{"compound": "Bi₃InSe₆", "space_group": "R3m", "method": "r2SCAN+rVV10", "E_f [eV atom⁻¹]": -0.5}
{"compound": "Zn₃Ru₄O₁₂", "space_group": "Im-3", "method": "r²SCAN", "E_f [eV atom⁻¹]": -1.2}
{"compound": "ordered Ta₁.₅Nb₀.₅Co", "space_group": "Imma", "method": "r²SCAN", "E_f [eV atom⁻¹]": 0.0}
{"compound": "Co₃Pd₄", "space_group": "I4/mmm", "method": "r²SCAN", "E_f [eV atom⁻¹]": 0.0}
{"compound": "YHfN₂", "space_group": "R-3m", "method": "r2SCAN+rVV10", "E_f [eV atom⁻¹]": -2.1}
{"compound": "MgSb2O6", "space_group": "P42/mnm", "method": "r²SCAN", "E_f [eV atom⁻¹]": -2.0, "expt.": "formation enthalpy -1743 kJ/mol, or -2.007 eV/atom (bystromite (tetragonal), powder, 298.15 K, high-temperature oxide melt solution calorimetry)"}
{"compound": "Ta₄MoSb₄", "space_group": "I4/m", "method": "r²SCAN", "E_f [eV atom⁻¹]": -0.2}
{"compound": "Ti3ON3", "space_group": "I-43m", "method": "r²SCAN", "E_f [eV atom⁻¹]": -2.1}
{"compound": "SrMg5Si2", "space_group": "Immm", "method": "r2SCAN+rVV10", "E_f [eV atom⁻¹]": -0.2}
{"compound": "HgTl6", "space_group": "R-3", "method": "r2SCAN+rVV10", "E_f [eV atom⁻¹]": 0.0}
{"compound": "W₃₁Ag", "space_group": "Fm-3m", "method": "r²SCAN", "E_f [eV atom⁻¹]": 0.1}
{"compound": "Zr15VO32", "space_group": "P1", "method": "r2SCAN+U", "E_f [eV atom⁻¹]": -3.7}
{"compound": "Nb2CP", "space_group": "P63/mmc", "system": "no spin", "method": "r²SCAN", "E_f [eV atom⁻¹]": -0.9}
{"compound": "ErInF₆", "space_group": "Fm-3m", "method": "r2SCAN+rVV10", "E_f [eV atom⁻¹]": -3.6}
{"compound": "MoNiP₈", "space_group": "P-31c", "method": "r²SCAN", "E_f [eV atom⁻¹]": -0.3}
{"compound": "AgSn₃Te₄", "space_group": "R-3m", "method": "r2SCAN+rVV10", "E_f [eV atom⁻¹]": -0.2}
{"compound": "YVO₃", "space_group": "Pnma", "method": "r2SCAN+U+rVV10", "E_f [eV atom⁻¹]": -3.3}
{"compound": "TaFe₃Ni₁₂", "space_group": "P4/mmm", "method": "r²SCAN", "E_f [eV atom⁻¹]": -0.2}
{"compound": "Sc₁₀S₁₃F", "space_group": "Pm", "system": "non-spin-polarized", "method": "r²SCAN", "E_f [eV atom⁻¹]": -2.2}
{"compound": "La₄ON₃", "space_group": "Cmmm", "method": "r²SCAN", "E_f [eV atom⁻¹]": -2.0}
{"compound": "Cs₃Mo₂N₅", "space_group": "I4₁", "method": "r²SCAN", "E_f [eV atom⁻¹]": -0.6}
{"compound": "Cu₁₅Al₄Ge", "space_group": "P4/mmm", "method": "r²SCAN", "E_f [eV atom⁻¹]": -0.1}
{"compound": "La₁₅ScMo₈O₄₈", "space_group": "Cm", "method": "HSE", "E_f [eV atom⁻¹]": -2.9}
{"compound": "Tc₂Ge", "space_group": "I4/mmm", "method": "r²SCAN", "E_f [eV atom⁻¹]": -0.1}
{"compound": "Ca₃VN₃", "space_group": "Cmcm", "method": "r2SCANh", "E_f [eV atom⁻¹]": -1.3}
{"compound": "Sr₄ZrN₄", "space_group": "P-1", "method": "r²SCAN", "E_f [eV atom⁻¹]": -1.1}
{"compound": "BaCaGe", "space_group": "Pnma", "method": "r²SCAN", "E_f [eV atom⁻¹]": -0.7}
{"compound": "K2Zn3Se4", "space_group": "Ibam", "method": "r2SCAN+rVV10", "E_f [eV atom⁻¹]": -1.1}
{"compound": "GdVO3", "space_group": "Pnma", "method": "r2SCAN+U", "E_f [eV atom⁻¹]": -3.2}
{"compound": "Li₈Mn₄O₁₁", "space_group": "P1", "method": "r²SCAN", "E_f [eV atom⁻¹]": -2.2}
{"compound": "Y₁₅WPt₁₆P₁₆", "space_group": "Fmm2", "method": "r²SCAN", "E_f [eV atom⁻¹]": -1.4}
{"compound": "cubic Zn₃N₂", "system": "non-spin-polarized", "method": "r2SCAN+rVV10", "E_f [eV atom⁻¹]": -0.1, "expt.": "Zn3N2 (cubic, Ia-3): formation enthalpy -22.6 kJ/mol (298 K)"}